Task: estimate the r²SCAN+rVV10 result for C₂H₃ON₅ in No. 11.
Answer: V/N 9 Å3/atom

Task: estimate the r2SCAN meta-GGA result for RuRh₄Pt₇ in No. 164.
Answer: V/N 15 Å3/atom

Task: estimate the r2SCAN meta-GGA result for Sc₂HfTaC₄ in No. 10.
Answer: V/N 12 Å3/atom

Task: estimate the r2SCAN meta-GGA result for AgZn2Al6 in C2/c.
Answer: V/N 16 Å3/atom

Q: What does r²SCAN+U+rVV10 give for TlNiBr₃ in No. 62?
A: The V/N is 26 Å3/atom.

Task: estimate the r²SCAN+U result for BiCrNbO₆ in No. 35.
Answer: V/N 12 Å3/atom

Task: estimate the r2SCAN meta-GGA result for Y₂Al in No. 194.
Answer: V/N 27 Å3/atom

Q: What does r²SCAN+rVV10 give for Pb₂AuUS₅ in No. 36?
A: The V/N is 24 Å3/atom.

Q: What does r2SCAN meta-GGA give for Sr₈GaGe₂ in No. 12?
A: The V/N is 38 Å3/atom.

Task: estimate the r2SCAN meta-GGA result for MgHf₃In₄ in No. 53.
Answer: V/N 21 Å3/atom

Task: estimate the r2SCAN meta-GGA result for NiRh14Ir in Amm2.
Answer: V/N 14 Å3/atom

Q: What does r²SCAN+U give for Na3Ag3CuF8 in C2/m?
A: The V/N is 14 Å3/atom.

Q: What does r2SCAN meta-GGA give for Sc₃ZrSi₈ in No. 25?
A: The V/N is 17 Å3/atom.

Task: estimate the r2SCAN meta-GGA result for La₃Cu₉Zn₂ in No. 71.
Answer: V/N 17 Å3/atom

Q: What does r²SCAN+rVV10 give for AgZr4Se8 in R-3m?
A: The V/N is 25 Å3/atom.

Task: estimate the r²SCAN+rVV10 result for RbAgPu₂Te₄ in No. 63.
Answer: V/N 34 Å3/atom

Task: estimate the r2SCAN meta-GGA result for NaMgP in No. 129.
Answer: V/N 22 Å3/atom

Task: estimate the r2SCAN meta-GGA result for Na2Lu2B2TeO10 in P21/c.
Answer: V/N 12 Å3/atom
In experiments on Na2Lu2B2TeO10 (P21/c), the volume is 11.66 Å³/atom (293 K, diffraction).

Task: estimate the r2SCAN meta-GGA result for LiWSbO₆ in No. 60.
Answer: V/N 11 Å3/atom

Q: What does r²SCAN+U give for Mn₅Si₄O₁₄ in No. 2?
A: The V/N is 13 Å3/atom.

Q: What does r2SCAN meta-GGA give for La₂Ni₂Ag in No. 127?
A: The V/N is 22 Å3/atom.

Q: What does r2SCAN meta-GGA give for ScMgInGa in No. 47?
A: The V/N is 20 Å3/atom.

Task: estimate the r2SCAN meta-GGA result for SrNiSi in Pnma.
Answer: V/N 22 Å3/atom

Q: What does r2SCAN meta-GGA give for ScZr₂Zn in No. 139?
A: The V/N is 21 Å3/atom.